First-principles data

Ti₇V₁₇O₅₆ (space group P1̄) by r²SCAN+U (remark: the magnetic order is undecided) → magnetic moment 0.01 μB/atom
HfN2 (space group Pa-3) by r2SCAN meta-GGA → formation energy -0.95 eV/atom
Mn₇W₂N₉ (space group P2₁) by r2SCAN meta-GGA → formation energy -0.59 eV/atom
Y₂Fe₂O₅F₂ (space group I4₁/amd) by HSE06 hybrid DFT → mean altermagnetic splitting in HSE06 0.121 eV
CrRuP(100) (space group Pnma) by r2SCAN meta-GGA → surface energy 2.03 J/m2
Sb₂O₅ (antimony(V) oxide) (space group C2/c) by diffusion Monte Carlo on cohesion (with LDA's fixed nodes, against r²SCAN+rVV10) → correction by diffusion Monte Carlo to the cohesive energy -0.08 eV per atom
Al₂SiO₅ (space group Pmmn) by r2SCAN meta-GGA → mean linear thermal expansion at 300 K in the full quasi-harmonic approximation by r2SCAN 5.1 10⁻⁶/K, share of the positive part of the expansion at 300 K that modes with a negative Grüneisen parameter cancel, by r2SCAN 0.00 %, lowest thermal expansion in any direction at 300 K by r2SCAN 4.5 10⁻⁶/K, highest thermal expansion in any direction at 300 K by r2SCAN 5.6 10⁻⁶/K [expt.: Al2SiO5 (sillimanite, Pnma): linear thermal expansion coefficient 5 10⁻⁶/K (ceramic, 298 to 1073 K)]
BaBiSnF₇ (space group P2₁/c) by r2SCAN meta-GGA → volume 16.7 Å³/atom
Bi₂CuInO₆ (space group Pbca) by r²SCAN+rVV10 → computed least direct gap 0.71 eV
BaAgSb (space group P6₃/mmc) by the RPA on formation and cohesion (on r²SCAN's orbitals) → formation energy by the RPA -0.91 eV per atom, cohesive energy by the RPA 3.33 eV per atom
CoBr₂ (cobalt bromide) (space group Ibam) by r²SCAN+U → magnetic moment 0.00 μB/atom
L21 Ni₂TaGa by r2SCAN meta-GGA → density 11.77 g/cm³, energy above competing phases 37 meV/atom, cohesive energy 5.39 eV/atom, states at Fermi level 0.48 per eV per atom
Co6PdPt (space group Fm-3m) by r2SCAN meta-GGA → volume 12.1 Å³/atom
Ni2Pd7Te (space group C2/m) by r2SCAN meta-GGA → volume 14.9 Å³/atom
Y₉C (space group P6₃/mmc) by r2SCAN meta-GGA → formation energy -0.11 eV/atom
AlSi₄C₄N (space group P3m1) by r2SCAN meta-GGA → bulk modulus 223 GPa
PtVSbS6 (space group P312) by r²SCAN+rVV10 → lead of parallel spins over the best other order -39 meV per magnetic atom
Cu5Al3F24 (space group C2/m) by r²SCAN+U (remark: the magnetic order is undecided) → magnetic moment 0.06 μB/atom
TcNi₂B₂ (space group C2/m) by r2SCAN meta-GGA → density 8.61 g/cm³, energy above competing phases 52 meV/atom, cohesive energy 5.88 eV/atom, states at Fermi level 0.47 per eV per atom
PH₄Br (phosphonium bromide) (space group P4/nmm), (101) surface plane by r²SCAN+rVV10 → surface energy 0.34 J/m2
Ti₄ON₃ (space group Pm3̄m) by r2SCAN meta-GGA → bulk modulus 284 GPa
Pt₂Se (space group P2₁/m) by r²SCAN+rVV10 → density 14.31 g/cm³, energy above competing phases 81 meV/atom, cohesive energy 5.17 eV/atom, states at Fermi level 0.76 per eV per atom
Y4GaN5 (space group Pmn21) by r2SCAN meta-GGA → density 5.85 g/cm³, energy above competing phases 36 meV/atom, cohesive energy 5.99 eV/atom
FeCuC (space group P3̄m1) by r2SCAN meta-GGA → formation energy 0.12 eV/atom
PtGe₂O₆ (space group P4₂/mnm), non-spin-polarized by r2SCAN meta-GGA → shear modulus 123 GPa, Young's modulus 319 GPa
V₅CrGa₃N₃ (space group C2/m) by r²SCAN+DMFT at 600 K → magnetic ions' share of the states at the poorer edge of the gap by DMFT, taken as 0 if there is no gap or a wide band sets it 0.00 %
Mg₂SiO₄ (magnesium orthosilicate) (space group P1) by r²SCAN, harmonic → lowest optical phonon at Γ (negative if imaginary) by r2SCAN 71 cm⁻¹, highest phonon at Γ without the LO shift by r2SCAN 1229 cm⁻¹, lowest phonon among the waves that double the cell (negative if imaginary) by r2SCAN 39 cm⁻¹, most imaginary phonon (negative, or 0 if there is none) by r2SCAN 0 cm⁻¹, top of the phonon spectrum by r2SCAN 1274 cm⁻¹, mean phonon frequency by r2SCAN 466 cm⁻¹ [expt.: Mg2SiO4 (Fd-3m): highest zone-centre phonon 834 cm⁻¹ (Raman)]
SrCa₄Si₂ (space group Pmc2₁) by r2SCAN meta-GGA → formation energy -0.43 eV/atom
FeVO3 (space group R-3) by HSE06 hybrid DFT → magnetic moment 0.60 μB/atom [expt.: FeVO3 (phase not stated): saturation moment per atom 0.03 μB (4.2 K, at 11 kG, weak net moment, vibrating coil magnetometer)]
KNbMoO₆ (space group P4₁) by HSE06 hybrid DFT → computed least direct gap 4.14 eV
Y2ZnRuO6 (space group P21) by r2SCAN meta-GGA → magnetic moment 0.00 μB/atom
Zn₂AsN₃ (space group Imm2) by AFQMC on cohesion (with the RPA's size correction) → cohesive energy by AFQMC 3.48 eV per atom, share of the cohesive energy that comes from correlation 62 %